According to DD-r²SCANH with spin-orbit coupling, Rb3Ta3V2O14 (space group P31m) has a theoretical energy gap of 4.63 eV.
At the DFT-HSE06 level, Bi2ZnTiO6 (space group I4mm) shows a theoretical energy gap of 2.72 eV.
At the G0W0 with spin-orbit coupling level, Li2HgOCl2 (space group Cmc21) shows a theoretical energy gap of 5.66 eV.
According to DFT-HSE06, Na3SeF (space group Pm-3m) has a theoretical energy gap of 3.33 eV.
According to r²SCAN+D4, P4N4Cl8 (space group I-42m) has a theoretical energy gap of 4.39 eV.
At the r²SCAN+rVV10 level, LiSmS2 (space group R-3m) (remark: 4f levels left out) shows a theoretical energy gap of 2.09 eV.
Measurements on AgGaTe2 (I-42d) find a band gap of 1.15 eV. According to DFT-HSE06, AgGaTe2 (space group I-42d) has a theoretical energy gap of 1.24 eV.
According to r²SCAN+rVV10, LaBe2Si2 (space group I4/mmm) has a theoretical energy gap of 0.00 eV.